Within HSE06, ZnPd3 (I4/mmm, tetragonal) is found to have a density of states within about 0.2 eV of the Fermi level of 0.360 states/eV per atom and a mean Fermi velocity of 3.683 10⁵ m/s.

CoIrRuNb (Pmmm, orthorhombic) was studied in HSEsol (remark: without LO-TO splitting), where its highest zone-center phonon equals 234 cm⁻¹.

Within r2SCAN, La3P2Te (Immm) is found to have a density of states within about 0.2 eV of the Fermi level of 0.322 states/eV per atom.

V3Ta2 (Fmmm, orthorhombic) (at 12 GPa) was studied in rev-vdW-DF2, where its density of states within about 0.2 eV of the Fermi level equals 1.292 states/eV per atom.

Cu2SiSe2Te (Imm2, orthorhombic) was studied in r²SCAN-L (remark: doubtful: the gap is so narrow that the bands may be inverted), where its hole mass (harmonic mean over directions) equals 0.205 m_e.

Within rVV10, MoSeTe (Pm) is found to have a lowest optical phonon at the zone centre (negative if imaginary) of 85.74 cm⁻¹.

Within HSE12s, Na4H4TeSSe2 (Cm, monoclinic) (remark: without LO-TO splitting) is found to have a highest zone-center phonon of 2656 cm⁻¹.

YGaInP3 (P6_3mc, hexagonal) was studied in GAM, where its hole mass (harmonic mean over directions) equals 0.375 m_e.

In3O4I (P4/mmm, tetragonal) was studied in PBEsol, where its lowest optical phonon at the zone centre (negative if imaginary) equals -158.6 cm⁻¹.

HgKLiTe (F-43m, cubic) was studied in BLYP, where its calculated smallest direct gap equals 1.374 eV.

Hf3S4Se2 (P3m1) was studied in HSE06+D3(BJ), where its calculated smallest direct gap equals 2.249 eV.

Experimentally, AlMnGe (P4/nmm) has a volume of 15.15 Å³/atom (diffraction). Cu2Sb-type AlMnGe was studied in SevenNet-0 (machine-learned potential), where its volume equals 15.1 Å³ per atom.